According to vdW-DF-cx, TlInP2Se6 (space group #2) has a V/N of 26 A^3/atom. In experiments on it, the volume is 26.06 Å³/atom (175 K, diffraction).
According to HSEsol, MnNi (space group #123) has a V/N of 12 A^3/atom. Measurements on it find a volume of 11.89 Å³/atom (diffraction).
According to SCAN, LaAuSb2 (space group #129) has a V/N of 26 A^3/atom. When it is measured, the volume is 25.66 Å³/atom (diffraction).
At the HSE06+D3 level, Na3WO4Cl (space group #129) shows a V/N of 16 A^3/atom. When it is measured, the volume is 16.83 Å³/atom (293 K, diffraction).
According to optB86b-vdW, Th3Si2 (space group #127) has a V/N of 25 A^3/atom. In the lab, Th3Si2 (P4/mbm) shows a volume of 25.50 Å³/atom (diffraction).
At the revPBE level, ThCr2Si2-type BaPd2As2 (space group #139) shows a V/N of 22 A^3/atom.
According to revTPSS, PbCl2-type thorium disulfide has a V/N of 22 A^3/atom. In experiments on ThS2 (Pnma), the volume is 22.25 Å³/atom (diffraction).
At the optB86b-vdW level, potassium metaborate (space group #167) shows a V/N of 14 A^3/atom. Experimentally, it has a volume of 14.37 Å³/atom (diffraction).
According to r²SCAN+D3, BaV6O11 (space group #194) has a V/N of 11 A^3/atom.
At the r²SCAN+rVV10 level, B2 LaAg shows a V/N of 27 A^3/atom. As measured, it has a volume of 26.58 Å³/atom (diffraction).
At the r²SCANh level, rhenium monosilicide (space group #198) shows a V/N of 13 A^3/atom. In the lab, it shows a volume of 13.61 Å³/atom (diffraction).
According to revPBE+D3, Cd4As2Br3 (space group Pa-3) has a V/N of 27 A^3/atom. As measured, it has a volume of 27.95 Å³/atom (150 K, diffraction).
According to OFR2, MnP-type iridium monosilicide has a V/N of 14 A^3/atom. In experiments on IrSi (Pnma), the volume is 13.99 Å³/atom (diffraction).
At the optB86b-vdW level, spinel cadmium chromium sulfide shows a V/N of 19 A^3/atom. Experimentally, it has a volume of 19.05 Å³/atom (diffraction).
According to vdW-DF2, half-Heusler yttrium platinum antimonide has a V/N of 26 A^3/atom. Experiment gives YPtSb (F-43m) a volume of 23.05 Å³/atom (diffraction).
At the RPBE level, GdAg2 (space group #139) shows a V/N of 23 A^3/atom. As measured, it has a volume of 21.84 Å³/atom (diffraction).
At the PBE+D3 level, Na2In2GeS6 (space group #9) shows a V/N of 25 A^3/atom. Experiment gives it a volume of 25.07 Å³/atom (293 K, diffraction).
According to RPBE, tenorite (cupric oxide) has a V/N of 12 A^3/atom. In experiments on it, the volume is 10.13 Å³/atom (diffraction).
At the B3LYP level, YCo3B2 (space group P6/mmm) shows a V/N of 11 A^3/atom. Experiment gives it a volume of 11.11 Å³/atom (diffraction).
At the DFT-PBE level, chalcopyrite AgFeSe2 (space group #122) shows a V/N of 24 A^3/atom.
According to OFR2, AuCd-type MoPt has a V/N of 15 A^3/atom.
At the r²SCAN+rVV10 level, chromium gallium carbide (space group #194) shows a V/N of 12 A^3/atom.
According to r²SCAN+rVV10, CeRhAs (space group Pnma) has a V/N of 20 A^3/atom. Measurements on it find a volume of 19.92 Å³/atom (diffraction).
At the vdW-DF3-opt2 level, A15 Zr3Au shows a V/N of 21 A^3/atom. In experiments on it, the volume is 20.64 Å³/atom (diffraction).